Calculated properties

Crystal, Symmetry, Functional, Remark, Volume per atom [Å3/atom], observed
Sn₂Se₃Te, "Pmn2₁, No. 31", rVV10, doubtful: it relaxed to a cell whose proportions differ from the given one's by over 8%, 28.3, -
MoPd₅CuAg, "Fmm2, No. 42", MACE-MPA-0 (machine-learned potential), -, 15.2, -
CaMg₆Gd, "P6̄m2, No. 187", PBEsol+D3(BJ)+U, -, 24.1, -
Zr₄Au₄AlGa₃, "P4̄3m, No. 215", PBEsol, -, 20.2, -
Ba6Mg6In4GaGe, P-62m, r2SCAN, doubtful: it relaxed to a cell whose proportions differ from the given one's by over 8%, 33.1, -
Nb₄NiAs, "P4/mcc, No. 124", PBEsol, -, 15.9, -
Ca₂PdIn, "P4/mmm, No. 123", r2SCAN, -, 24.8, -
Ag₁₂AlGa₅, "P6̄2m, No. 189", r2SCAN, -, 16.7, -
Sr2CaI6, C2/m, HSE06+D3, -, 45.9, -
MoPt₂, "C2/m, No. 12", PET-OMAD-S (machine-learned potential), -, 14.9, MoPt2 (Immm): volume 15.06 Å³/atom (diffraction)
MgBeGe₂P₃Sb, "P1, No. 1", PBEsol, -, 21.3, -
KInTe2, I-42d, SevenNet-0 (machine-learned potential), -, 41.7, "KInTe2 (I4/mcm): volume 33.78 Å³/atom (296 K, diffraction)"
Cd₅S₄Se, "R3̄m, No. 166", MACE-MPA-0 (machine-learned potential), -, 21.4, -
LiInSe₂, "R3̄m, No. 166", r2SCAN, -, 21.7, -
La3Ir7Rh2, R-3m, r²SCAN+rVV10, -, 18.2, -
Zr5ScFe4Cu2, I4/mmm, SevenNet-0 (machine-learned potential), -, 16.4, -
Li₂CdSiTe₄, "I4̄2m, No. 121", SCAN, -, 30.3, -
BaCu₂O₃, "P2/m, No. 10", OFR2, -, 14.6, -
ZnTiO₃, "Cmc2₁, No. 36", SevenNet-l3i5 (machine-learned potential), -, 10.9, -
InAu, "Pm3̄m, No. 221", PET-OMAD-S (machine-learned potential), -, 20.1, -
B2 ZrCo, "Pm3̄m, No. 221", SevenNet-l3i5 (machine-learned potential), not the ground state, 16.3, volume 16.29 Å³/atom (diffraction)
Mo₄AlGeC₂, "Amm2, No. 38", PBEsol, -, 13.1, -
OsO₂Cl₂, "Fmmm, No. 69", r²SCAN+D3(BJ), -, 19.0, -
HfZr3W4Ag4, I4mm, PBEsol, -, 17.7, -
ZnSe₂, "Fm3̄m, No. 225", r2SCAN, -, 21.4, -
Zn5S3Se2, Imm2, r2SCAN, -, 20.8, -
Sn2PbGe2STe4, P1, PET-MAD-S 1.6 (machine-learned potential), -, 31.1, -
HfNb₂Te₆, "C2/m, No. 12", r²SCAN+D3(BJ), -, 27.7, -
LaCuZnGa₂, "I4̄m2, No. 119", r2SCAN, -, 18.9, -
NbIrB₃, "Cmcm, No. 63", PET-MAD-S 1.6 (machine-learned potential), -, 9.5, -
BaCaPb, "P4/nmm, No. 129", r²SCAN+rVV10, -, 39.0, -
TiRuAgAl, "I4̄m2, No. 119", r²SCAN+rVV10, -, 15.0, -